Computed values

1. Na₁₀YbSn₁₂ in No. 217: r2SCAN first-neighbor distance r(Sn–Sn) 2.87 Å, Na–Sn nearest-neighbor distance 3.22 Å, Yb–Sn nearest-neighbor distance 3.43 Å
2. CaAu₂Ge₂ in No. 139: r2SCAN volume per atom 20 Å^3/atom [measured: volume = 20.08 Å³/atom (diffraction)]
3. SrPdSbO₆ in No. 149: r2SCAN Sr 4d projected DOS at the Fermi level (states/eV per Sr atom) 0.047, Pd 4d projected DOS at the Fermi level (states/eV per Pd atom) 1.23, Sb 5s projected DOS at the Fermi level (states/eV per Sb atom) 0.007, Sb 5p projected DOS at the Fermi level (states/eV per Sb atom) 0.031, O 2p projected DOS at the Fermi level (states/eV per O atom) 0.64
4. BaLa₂MnN₄ in No. 63: r2SCAN principal EFG component Vzz at the Ba site 12.4 ×10²¹ V/m², EFG asymmetry parameter η at the Ba site 0.17, Ba quadrupolar coupling constant CQ (absolute value) 70.9 MHz, Ba NQR frequency ν_NQR (highest line) 35.6 MHz, principal EFG component Vzz at the La site 4.73 ×10²¹ V/m², EFG asymmetry parameter η at the La site 0.26
5. C₅H₁₁N₁₃O₇ in No. 2: HSE06 calculated band-gap energy 3.5 eV
6. Y₃RhPt₂Sn₃ in No. 189, tin-119 Mössbauer spectra: r2SCAN isomer shift (IS) at the Sn site relative to CaSnO₃ or SnO₂ 1.64 mm/s, quadrupole splitting ΔEQ of Sn -0.38 mm/s, principal EFG component Vzz at the Sn site 4.55 ×10²¹ V/m², EFG asymmetry parameter η at the Sn site 0.30
7. Th4P3S in R-3m: r2SCAN D(EF) with spin-orbit interaction 0.60 per eV per atom
8. YMn₃(BO₃)₄ in No. 146: r2SCAN+U volume per atom 10 Å^3/atom
9. InSn₂Sb₃ in No. 139: r2SCAN+rVV10 E_form 0.0 eV/atom
10. KLuZnS₃ in No. 63: r2SCAN shifted to the HSE06 gap energy at which direct absorption first reaches 1 per micrometre 3.87 eV, calculated offset of the absorption onset above the band gap 0.14 eV, energy at which direct absorption first reaches 10 per micrometre 4.48 eV, α_dir(589 nm) 0.00 per μm, theoretical maximum power conversion efficiency of a 0.5 μm thick solar cell from direct absorption 0.1 %
11. Cs₂HfMo₃O₁₂ in No. 15: r2SCAN me* along c 0.91 m_0, electron mass parallel to the b-axis 5.4 m_0
12. LaNbPt₂Sn₂ in No. 31: HSE06 calculated smallest direct band-gap energy Eg,dir 1.07 eV, calculated band gap with SOC 0.84 eV, calculated Eg^dir (with SOC) 1.14 eV
13. NaMg₂In₂Cl₇ in No. 12: r2SCAN+rVV10 E_form -1.7 eV/atom
14. CaIrAl₅ in No. 123: r2SCAN absorption cross section per particle volume (C_abs/V) for a small sphere immersed in water, 400 to 700 nm 17 μm²/μm³, absorption cross section per particle volume (C_abs/V) for a small sphere immersed in water, 700 to 1350 nm 5.0 μm²/μm³
15. MgV₂O₂F₆ in No. 1: r2SCAN+U principal EFG component Vzz at the Mg site -1.03 ×10²¹ V/m², EFG asymmetry parameter η at the Mg site 0.38, Mg quadrupolar coupling constant CQ (absolute value) 4.95 MHz, Mg NQR frequency ν_NQR (highest line) 1.45 MHz
16. Cs₃TiOF₅ in No. 107: r2SCAN mean net atomic charge of Cs from Bader analysis 0.92 e, mean net atomic charge of Ti from Bader analysis 2.40 e, mean net atomic charge of O from Bader analysis -1.12 e, mean net atomic charge of F from Bader analysis -0.81 e